compound  symmetry  case  functional  computed smallest direct gap [eV]  experiment
cubic boron monophosphide  -  (1 1 0) surface, 9.6 Å film  hybrid DFT (HSE06)  2.345  BP (F-43m): smallest direct gap = 4.25 eV (film, photo- and electroreflectance)
KHS  P21/m  -  revPBE  3.632  -
Nb2SeS3Br4  Cm  -  HSE06@PBE  2.049  -
TiSiC2  P63mc  -  DFT (PBE)  1.007  -
CdHgSe2  #156  (11-20) surface, 4.4 Å film  hybrid DFT (HSE06)  2.535  -
ZB indium monophosphide  -  -  HSE06@PBE  1.077  band gap = 1.35 eV (300 K)
zinc-blende SnGe  -  (1 1 0) surface, 10.8 Å film, hydrogen-capped  DFT (PBE)  0.285  -
sodium yttrium sulfide (NaYS2)  #166  (11-20) surface, 6.0 Å film  PBE0@PBE  3.642  -
CuPt-ordered GaAlAs2  #160  (11-20) surface, 6.0 Å film  DFT (LDA)  0.386  -
Cu2InGaO4  P-3m1  -  DFT (PBEsol)  1.066  -
In2O3  -  (0001) film, about 10 Å thick, with Y for the outermost In  PBE0@PBE  4.087  -
rock-salt SrO  Fm-3m  (001) surface, 7.7 Å film  HSE06@PBE  3.766  bulk SrO (NaCl structure, Fm-3m): smallest direct gap = 5.79 eV (2 K, at X)